Computed values

crystal  space group  system  measured  method  remark  result
C5As4  R3c  under 4 GPa pressure  -  DFT-LDA  -  calculated band gap 0.00 eV
Ti3Ru2Ir  I4/mmm  I4/mmm order with 56% unlike pairs  -  rSCAN  doubtful: it includes the strain energy of another functional's geometry  energy relative to the P4/mmm order -4.943 meV/atom
RuNiCu  Imm2  +0.8% uniaxial strain parallel to [010]  -  r2SCAN meta-GGA  -  lattice constant a 2.522 Å; lattice constant b 3.666 Å; lattice constant c 7.769 Å; density 10.32 g/cm³; mean distance to the nearest neighbour 2.522 Å; shortest distance from Cu to its first shell of neighbours 2.522 Å
FeBr2  C2/m  in the MnBr2 lattice  unstrained FeBr2 (hexagonal, P-3m1): ordered moment 4.4 μB (for Fe, neutron diffraction)  optB86b-vdW  -  density of states within about 0.4 eV of the Fermi level 1.011 states/eV per atom; largest spin moment on one atom 3.448 μB
Cs2BaZn2Te4  C2/m  -  -  DFT (PBEsol)  -  energy of formation -0.95 eV per atom
15R-SiC  -  [11-20], [1-100] shear strain component = +0.75%  -  PET-OMat-S (machine-learned potential)  -  energy relative to the unstrained cell 0.328 meV/atom; shear stress 1.377 GPa
Cs3NaTe4  Immm  -  -  PET-OMAD-S (machine-learned potential)  -  lowest optical phonon at the zone centre (negative if imaginary) -35.54 cm⁻¹
MoIr5Si4  P4/mmm  -  -  PBEsol+SOC  -  density of states within about 0.2 eV of the Fermi level 0.450 states/eV per atom
chlorothiazide form I (C7H6ClN3O4S2)  -  -  a = 4.875, b = 6.401, c = 8.98 Å (single crystal, 293 K, single-crystal X-ray diffraction, on the paper's own axes)  r2SCAN+D3(BJ)  -  lattice constant a 4.846 Å; lattice constant b 6.320 Å; lattice constant c 8.854 Å; density 1.909 g/cm³; mean distance to the nearest neighbour 1.251 Å
monoclinic CaGe2O5  -  (100)-plane biaxial strain: -2.4%  -  r2SCAN meta-GGA  -  mean electron mass 0.37 electron masses
Pb7SnS6Se2  P2/m  +1.5% biaxial strain in the (100) plane  -  r2SCAN meta-GGA  -  energy relative to the unstrained cell 3.821 meV/atom; mean in-plane stress, positive in tension 1.530 GPa
Co3Cu2AgIn2  R3m  -  -  PET-OMat-S (machine-learned potential)  -  lowest optical phonon at the zone centre (negative if imaginary) 59.58 cm⁻¹
RuIn2  P4/mmm  -  -  PET-MAD-S 1.6 (machine-learned potential)  -  shear modulus (Hill average) 57.16 GPa; Young's modulus (Hill average) 146.1 GPa; Poisson's ratio (Hill average) 0.278; longitudinal speed of sound in a polycrystal 4.648 km/s; transverse speed of sound in a polycrystal 2.579 km/s; elastic Debye temperature 308.5 K
Cu2VCl6  R3  -  -  rev-vdW-DF2  -  net moment 0.11 μB per atom
YbFe2Ge2  I4/mmm  in the ferromagnetic phase  -  r2SCAN meta-GGA  -  volume 16.6 Å³ per atom
CaLuSeS  P4mm  -  -  SevenNet-0 (machine-learned potential)  -  elastic constant C44 24.37 GPa; Poisson's ratio (Hill average) 0.295; longitudinal speed of sound in a polycrystal 4.349 km/s; transverse speed of sound in a polycrystal 2.345 km/s; elastic Debye temperature 275.1 K
Co3Fe  Pmmn  -  -  SevenNet-l3i5 (machine-learned potential)  -  energy of formation -0.08 eV per atom
MgCd2Zn2O5  P1  ordered, space group P1  -  r2SCAN meta-GGA  -  energy of formation -1.69 eV per atom
CdIrF6  R-3  -  -  SevenNet-0 (machine-learned potential)  -  shear modulus (Hill average) 12.18 GPa; Young's modulus (Hill average) 29.31 GPa; elastic constant C11 26.72 GPa; elastic constant C12 2.12 GPa; elastic constant C13 16.13 GPa; elastic constant C33 44.78 GPa
Ta7Cu6  R-3m  (0001)-plane biaxial strain: +1%  -  PET-MAD-S 1.6 (machine-learned potential)  -  energy relative to the unstrained cell 3.381 meV/atom; mean in-plane stress, positive in tension 3.521 GPa
ZnSnAsP  I2_12_12_1  +3.6% uniaxial strain parallel to [100]  -  GW (G0W0 from r2SCAN)  -  calculated band gap 0.98 eV
Ga2Al2BAs5  R3m  -3.6% uniaxial strain parallel to [0001]  -  SCAN  -  calculated smallest direct gap 0.338 eV
GeAs2Te4  R3m  ordered, space group R3m, 30% unlike pairs  -  TASK  -  density of states within about 0.4 eV of the Fermi level 0.104 states/eV per atom
L12 Pt3Al  -  -  -  optB88-vdW  -  density of states within about 0.2 eV of the Fermi level 0.716 states/eV per atom; mean Fermi velocity 3.784 10⁵ m/s